First-principles data

Crystal, Space group, System, Theory, Remark, Cell volume per atom [Å^3/atom], lab value
MnI2, C2/m, +2.4% uniaxial strain along [010], rev-vdW-DF2, -, 33.0, -
rhombohedral Li2Mn3NiO8, "R-3m, rhombohedral", -, PET-OMat-S (machine-learned potential), not the ground state, 10.2, -
rhombohedral Cr3O6Ti, "R3, rhombohedral", +1% [1-100] uniaxial strain, MACE-MPA-0 (machine-learned potential), -, 10.7, -
rhombohedral CdSb2Sn, "R3m, rhombohedral", -, PBEsol, -, 34.4, -
NbTaB2, P4/mmm, -, PBE, -, 12.2, -
hexagonal HfMoN2, "P-6m2, hexagonal", -, PET-OMat-S (machine-learned potential), -, 10.9, -
monoclinic GeSSe, "P2_1/m, monoclinic", -, PBE+D3(BJ), -, 20.9, -
Pd2Pt6GeSi7, Pm, -, PET-OMat-S (machine-learned potential), -, 15.5, -
tetragonal BiBrO4SbY, "I4/mmm, tetragonal", (001) plane strained biaxially by +0.75%, PBEsol, -, 16.5, -
rhombohedral AgLaO2, "R-3m, rhombohedral", +1% [0001] uniaxial strain, PBEsol, -, 19.0, -
B2 AlRu, "Pm-3m, cubic", -, r2SCAN, -, 13.3, volume = 13.39 Å³/atom (diffraction)
gamma''-FeN, -, -1.6% [110] uniaxial strain, optB88-vdW, -, 9.4, unstrained FeN (F-43m): volume = 9.99 Å³/atom (diffraction)
rhombohedral MnNb, "R-3m, rhombohedral", -, r2SCAN, -, 14.8, -
orthorhombic O6Si2Sn, "C222, orthorhombic", -, MACE-MPA-0+D3(BJ) (machine-learned potential), -, 16.2, -
monoclinic Ga2InN6Sc3, "C2/m, monoclinic", "C2/m ordered phase, 40% dissimilar pairs", r2SCAN, -, 11.0, -
cubic CaF2, -, -, LDA, -, 12.6, volume = 13.58 Å³/atom (diffraction)
layered perovskite KLaO4Ti, -, pressurized to 2.5 GPa, LDA, -, 13.3, "KLaO4Ti (P4/nmm) at ambient pressure: volume = 14.20 Å³/atom (298 K, diffraction)"
α-N4Si3, -, -, PBE, -, 10.8, volume = 10.49 Å³/atom (diffraction)
orthorhombic AlGa2N3, "Immm, orthorhombic", -, PBEsol, -, 9.1, -
zinc-blende InP, "F-43m, cubic", -, SevenNet-l3i5+D3(BJ) (machine-learned potential), -, 25.6, volume = 25.03 Å³/atom (diffraction)
hexagonal GeMgN2, "P-6m2, hexagonal", -, r²SCAN+D3(BJ), -, 10.8, -
orthorhombic AlCu3, "Pmmm, orthorhombic", -, r2SCAN, -, 12.2, -
Ga4TeSe2S, P3m1, -, PBE+D3(BJ), -, 25.2, -
HfTa2C2Si, P3m1, -, MACE-MPA-0 (machine-learned potential), -, 13.4, -